DFT results

Calculations on perovskite KCoF3 [No. 221] with AM05 yield a lattice constant a of 4.045 Å. Experiment gives it a = 4.069 Å (perovskite). Calculations on monoclinic Zn2MoO4(TeO3) [No. 4] with LAK yield a cell volume per atom of 15 Å³/atom. In experiments on Zn2MoO4(TeO3) (P21), the volume is 14.14 Å³/atom (293 K, diffraction). With optB86b-vdW, we obtain for CaFeSi2O6 [C2/c] a lattice constant a of 9.957 Å, a cell length b of 8.864 Å, a unit-cell parameter c of 5.193 Å and a beta of 103.53 degrees. When it is measured, a = 9.843, b = 9.007, c = 5.24 Å (1.4 K, powder neutron diffraction, on the paper's own axes). Calculations on tetragonal DyVO4 [No. 141] with B3LYP yield a formation enthalpy of -3.4 eV/atom. Calculations on tausonite (SrTiO3) with DFT (PBEsol) yield an effective isotropic shear modulus μ of 118 GPa, a Young's modulus (isotropic average) of 292 GPa, a Poisson's ratio of a randomly oriented polycrystal of 0.239, a single-crystal elastic constant C11 of 350 GPa, a single-crystal elastic constant C12 of 104 GPa and a single-crystal elastic constant C13 of 104 GPa. In the lab, it shows a shear modulus of 116.78 GPa (perovskite, cubic, 298 K, Hill average of single-crystal constants, ultrasonic pulse), a Young's modulus of 285 GPa, a Poisson's ratio of 0.24, a C11 of 311.6 GPa (cubic perovskite, single crystal, 295 K, resonant ultrasound spectroscopy) and a C12 of 104 GPa (cubic perovskite, resonant ultrasound spectroscopy). With vdW-DF2, we obtain for cubic BaF2 [No. 225] (remark: without LO-TO splitting) an ω_max(Γ) of 238 cm-1. Experimentally, it has a highest zone-centre phonon of 240.9 cm⁻¹ (fluorite, single crystal, 300 K, Raman spectroscopy). With DFT (PBE), we obtain for rock-salt NbC [Fm-3m] a formation enthalpy of -0.5 eV/atom. In the lab, it shows a formation enthalpy of -33.2 kcal/mol, or -0.72 eV/atom (298 K). Calculations on EuO [Fm-3m] with RPBE yield a cell volume per atom of 17 Å³/atom. When EuO (Fm-3m) is measured, the volume is 17.01 Å³/atom (diffraction). With PBE0, we obtain for rock-salt LaSb [No. 225] a cell volume per atom of 35 Å³/atom. As measured, it has a volume of 34.35 Å³/atom (diffraction). With optB88-vdW, we obtain for Heusler Ni2VGa a m_spin(Ni) of 0.00 μ_B and a m_spin(V) of 0.00 μ_B. With DFT (PBE), we obtain for α-B6O a single-crystal elastic constant C33 of 458 GPa, a single-crystal elastic constant C44 of 178 GPa and a single-crystal elastic constant C66 of 230 GPa. Calculations on hexagonal Pb5(PO4)3Cl [No. 176] with r2SCAN0 yield a calculated band gap of 5.6 eV.